formula	symmetry	case	functional	remark	highest optical phonon frequency at Γ [cm-1]	measured
Ca2TiMoO6	P4/mmm	-	PET-OMat-S (machine-learned potential)	without LO-TO splitting	701	-
Pb2ZnTe3	I-4m2	-	PET-MAD-S 1.6 (machine-learned potential)	without LO-TO splitting	165	-
Zn2SeTe	P3m1	+3% biaxial strain in (0001), no Poisson relaxation	PBEsol+D3	without LO-TO splitting	208	-
wurtzite InN	P63mc	-0.75% biaxial strain in the (0001) plane	PBE+D3(BJ)	without LO-TO splitting	550	InN (F-43m): highest zone-centre phonon 457 cm⁻¹ (film, Raman scattering)
ScAlN2	R-3m	+1% uniaxial deformation along [11-20]	r²SCAN	without LO-TO splitting	698	-
NiAgCu4	Pm	-	SevenNet-l3i5 (machine-learned potential)	without LO-TO splitting	253	-
cubic ZrN	-	-	PW91	without LO-TO splitting	480	-
PbHfO2S	P4/mmm	-	GGA-PBE	without LO-TO splitting	454	-
L12 Co3Pt	-	at 20 GPa	r²SCAN	without LO-TO splitting	263	-
Fe2RhPtB4	Pm	-	MACE-MPA-0 (machine-learned potential)	without LO-TO splitting	612	-
Cd6HgTe7	R3m	-	PET-OMat-S (machine-learned potential)	without LO-TO splitting	146	-
rutile TiO2	P42/mnm	-	GGA-PBE	without LO-TO splitting	769	highest zone-centre phonon 826 cm⁻¹ (rutile, B2g, highest Raman-active mode)